Computed values

[r²SCAN+rVV10] Fe2AsI [R3m]: net magnetization = 1.4 μB per atom
[r²SCAN] AlB2-type MnB2 [P6/mmm] (remark: not the ground state): net magnetization = 1.0 μB per atom [measured: saturation moment per atom 0.0633 μB (AlB2 type)]
[Hartree-Fock] RbCrS2O8 [P-3], under +3.6% shear between [0001] and [1-100]: net magnetization = 0.2 μB per atom [measured: unstrained RbCrS2O8 (P-3): saturation moment per atom 0.25 μB (powder, 1.8 K, magnetisation against field)]
[HSE] PuTl3 intermetallic [Pm-3m]: net magnetization = 0.0 μB per atom
[GGA-PBEsol] Sr8Ir4Fe3Co [R3m]: net magnetization = 0.6 μB per atom
[HSE] Ta4CoW5 intermetallic [P4/mmm]: net magnetization = 0.2 μB per atom
[HSE] NbFe2Au8 intermetallic [C2/m], using the NbFe2Pd8 cell parameters: net magnetization = 0.6 μB per atom
[rev-vdW-DF2] ReTe2 [P-3m1]: net magnetization = 0.3 μB per atom
[GGA-PBEsol] HfMnCoRh [F-43m]: net magnetization = 1.2 μB per atom
[GGA-PBEsol] CoV intermetallic [Pm-3m]: net magnetization = 0.9 μB per atom
[r²SCAN] CsRbRuCl4Br2 [I-4m2]: net magnetization = 0.2 μB per atom
[vdW-DF2] Ni5Cu7 [P3m1], +2.4% biaxial strain in the (0001) plane, other dimensions held: net magnetization = 0.1 μB per atom